Computed values

CdHgS2 (space group P-4m2) | DFT-r2SCAN | atomic volume 25.8 Å³ per atom
molybdenum disulfide, two-dimensional (2D) nanosheet, +1.2% in-plane biaxial strain | DFT-PBE | strain energy 4.170 meV per atom | avg. in-plane σ_2D (tension > 0) 1.881 N/m
B20 PtAl (space group P213, #198), at p = 4 GPa | DFT-r2SCAN | T_m 1827 K [measured: PtAl (P213) at ambient pressure: melting point 1827 K]
KLiTe2 (space group P63/mmc), at 0.5 GPa | PET-OMAD-S (machine-learned potential) | frequency of the lowest Γ-point optical mode (negative values denote imaginary frequencies) -31.65 cm⁻¹